Calculated properties

Ba5BiSbO2 (Cm) was studied in MACE-MPA-0 (machine-learned potential), where its volume equals 35.7 A^3/atom.

Within r²SCAN, cadmium zirconium titanium oxide (Cd8Zr3TiO16) (P2) is found to have a volume of 14.1 A^3/atom.

calcium magnesium tungsten oxide (CaMgW2O8) (I-4) was studied in M06-SX, where its volume equals 12.1 A^3/atom.

TiSiGe (P2/c) was studied in GGA-PBEsol, where its volume equals 14.7 A^3/atom.

Within GGA-PBEsol, intermetallic VPt4 (I4/m) is found to have a volume of 14.5 A^3/atom.

Ca4Bi3SbO14 (C2/m) was studied in SevenNet-0 (machine-learned potential), where its volume equals 14.4 A^3/atom.

cobalt hafnium titanium silicide (Co6HfTi2Si6) (Fmmm) was studied in SevenNet-0 (machine-learned potential), where its volume equals 13.0 A^3/atom.

Ta4Mn5NbNi2 (C2/m) was studied in GGA-PBEsol, where its volume equals 13.3 A^3/atom.

Within r²SCAN+rVV10, ordered RbI0.25Cl1.75 (Amm2) is found to have a volume of 36.3 A^3/atom.

Within PET-OMat-S (machine-learned potential), BeAg2SnSe4 (I-4) is found to have a volume of 25.2 A^3/atom.

indium gallium aluminum arsenide (InGaAlAs3) (P3m1) was studied in GGA-PBEsol, where its volume equals 24.6 A^3/atom.

intermetallic Sr3Al2Sn2 (Immm) was studied in r²SCAN, where its volume equals 31.9 A^3/atom. Experiment gives it a volume of 31.21 Å³/atom (diffraction).

silver gold mercury sulfide (AgAu3Hg4S4) (P-1) was studied in MACE-MPA-0 (machine-learned potential), where its volume equals 26.4 A^3/atom.

AlGa5Si6P6 (Cm) was studied in GGA-PBEsol, where its volume equals 20.1 A^3/atom.

CdAlCl4 (P-1) was studied in rev-vdW-DF2, where its volume equals 26.8 A^3/atom.

Within GGA-PBEsol, SrScAgSSe2 (Cmcm) is found to have a volume of 22.1 A^3/atom.